Computed values

Task: estimate the r²SCAN+D3(BJ) result for trigonal NbS₂Se₂Ta (space group P3m1).
Answer: cell volume per atom 20.9 Å³/atom

Q: What does PET-OMAD-S (machine-learned potential) give for monoclinic PdSi₄TiZr₂ (space group Pm) (-2.4% biaxial strain in the (010) plane)?
A: The cell volume per atom is 15.6 Å³/atom.

Experiment gives unstrained BaTiO3 (P63/mmc) a volume of 13.21 Å³/atom (296 K, diffraction).
Task: estimate the rigid-ion Morse (force field) result for hexagonal barium titanate (-3% biaxial strain in the (0001) plane).
Answer: cell volume per atom 12.7 Å³/atom

Q: What does PET-MAD-S 1.6 (machine-learned potential) give for TiRuCN (space group Cm)?
A: The cell volume per atom is 10.0 Å³/atom.

Task: estimate the rev-vdW-DF2 result for hexagonal ordered W₀.₅Mo₀.₅Te₂ (space group P-6m2).
Answer: cell volume per atom 25.4 Å³/atom

Task: estimate the DFT-r2SCAN result for rhombohedral ordered RuGe₀.₇₅Si₀.₂₅ (space group R3).
Answer: cell volume per atom 14.0 Å³/atom

Measurements on unstrained SiO2 (P41212) find a volume of 14.36 Å³/atom (301 K, diffraction).
Q: What does DFT-PBE give for α-cristobalite silica (space group P4₁2₁2) (+1% uniaxial strain along [110])?
A: The cell volume per atom is 15.5 Å³/atom.

Task: estimate the SevenNet-0 (machine-learned potential) result for cubic C₄TaTi₃ (space group Pm-3m).
Answer: cell volume per atom 10.5 Å³/atom

Q: What does PET-OMat-S (machine-learned potential) give for trigonal Al₃Pt₂ (space group P-3m1)?
A: The cell volume per atom is 16.3 Å³/atom.

Task: estimate the PET-OMat-S (machine-learned potential) result for orthorhombic Nb₆W (space group Fmmm).
Answer: cell volume per atom 18.0 Å³/atom

Task: estimate the DFT-r2SCAN result for orthorhombic CKNTe (space group Pbcm).
Answer: cell volume per atom 25.9 Å³/atom

Task: estimate the DFT-PBE result for tetragonal Co₂OS (space group P-4m2) (spins ferromagnetic).
Answer: cell volume per atom 12.3 Å³/atom

Q: What does DFT-PBE give for Mg8Sc2Fe (space group P4/mmm)?
A: The cell volume per atom is 22.3 Å³/atom.

Q: What does BLYP give for trigonal Al₂Ga (space group P-3m1) (-2.4% biaxial strain in the (0001) plane) (remark: doubtful: the k-mesh, or the interpolation on it, may be too coarse)?
A: The cell volume per atom is 19.0 Å³/atom.

In the lab, unstrained YOF (R-3m) shows a volume of 13.10 Å³/atom (diffraction).
Q: What does DFT-PBEsol give for rhombohedral yttrium oxyfluoride (space group R-3m) (+1.2% biaxial strain in the (0001) plane)?
A: The cell volume per atom is 12.9 Å³/atom.

Task: estimate the SevenNet-l3i5 (machine-learned potential) result for Sr5Zn4Al (space group P4/mmm).
Answer: cell volume per atom 30.4 Å³/atom

Task: estimate the PET-OMat-S (machine-learned potential) result for orthorhombic CoFe₂Ni (space group Pmmm).
Answer: cell volume per atom 11.3 Å³/atom

As measured, unstrained SiS2 (I-42d) has a volume of 21.34 Å³/atom (diffraction).
Q: What does PET-OMat-S (machine-learned potential) give for tetragonal silicon disulfide (+0.75% biaxial strain in the (001) plane)?
A: The cell volume per atom is 23.4 Å³/atom.

Task: estimate the DFT (LDA) result for rhombohedral FeI₆Ti (space group R3).
Answer: cell volume per atom 31.1 Å³/atom

Task: estimate the DFT-r2SCAN result for orthorhombic S₅Ta₂ (space group Cmmm) (at 1.5 GPa).
Answer: cell volume per atom 24.1 Å³/atom

Task: estimate the MACE-MPA-0 (machine-learned potential) result for rhombohedral Al₂BaHfO₆ (space group R32) (at 12 GPa).
Answer: cell volume per atom 10.5 Å³/atom

In experiments on CdS (F-43m), the volume is 24.81 Å³/atom (diffraction).
Q: What does DFT-PBE give for zinc-blende cadmium sulfide?
A: The cell volume per atom is 26.0 Å³/atom.

Q: What does PET-MAD-S 1.6 (machine-learned potential) give for monoclinic C₂Se₂Zn (space group Pc) (-2.4% biaxial strain in the (010) plane)?
A: The cell volume per atom is 15.3 Å³/atom.

Task: estimate the rigid-ion Morse (force field) result for trigonal Mg₂O₃Zn (space group P-3m1) (+0.5% biaxial strain in the (11-20) plane).
Answer: cell volume per atom 9.4 Å³/atom

Experiment gives unstrained ScN (Fm-3m) a volume of 10.94 Å³/atom (diffraction).
Task: estimate the PET-OMat-S+D3(BJ) (machine-learned potential) result for rock-salt scandium nitride (space group Fm-3m) (+1.2% biaxial strain in the (001) plane).
Answer: cell volume per atom 11.4 Å³/atom

Task: estimate the PBE+D3(BJ) result for orthorhombic As₂Ga₄NP (space group Pmm2).
Answer: cell volume per atom 21.3 Å³/atom

Q: What does EAM (force field) give for tetragonal CoFe₆Pt (space group P4/mmm)?
A: The cell volume per atom is 11.5 Å³/atom.

Measurements on unstrained Mn2Sb (P4/nmm) find a volume of 18.17 Å³/atom (diffraction).
Q: What does SevenNet-l3i5 (machine-learned potential) give for tetragonal dimanganese antimonide (space group P4/nmm) (-0.8% biaxial strain in the (001) plane)?
A: The cell volume per atom is 16.4 Å³/atom.

As measured, CdSe (P63mc) has a volume of 28.05 Å³/atom (diffraction).
Q: What does DFT-PBEsol give for zinc-blende CdSe (space group F-43m)?
A: The cell volume per atom is 28.2 Å³/atom.

Q: What does DFT-PBEsol give for TlSbGe2N4 (space group I-4)?
A: The cell volume per atom is 14.5 Å³/atom.

Q: What does EAM (force field) give for FeCoAgPb (space group F-43m)?
A: The cell volume per atom is 17.1 Å³/atom.

Q: What does DFT-PBEsol give for SnSi2Ge3 (space group P3m1)?
A: The cell volume per atom is 23.6 Å³/atom.